First-principles data

According to PBEsol, cubic CuCdLaCa [F-43m, no. 216] has a DOS within ~0.2 eV of E<sub>F</sub> of 0.759 states/eV per atom, an average Fermi velocity of 3.847 10⁵ m/s, a VRH shear modulus G of 21.27 GPa, a Young's modulus E in the Hill approximation of 55.75 GPa, a stiffness matrix element C11 of 71.64 GPa and a stiffness matrix element C12 of 37.79 GPa.
According to rVV10, orthorhombic SO<sub>2</sub> [Aea2, no. 41] (under 3 GPa) (remark: without LO-TO splitting) has a highest-frequency Γ mode without LO–TO splitting of 1213 cm⁻¹. Experiment gives SO2 (Aea2) at ambient pressure a highest zone-centre phonon of 1322 cm⁻¹ (infrared absorption).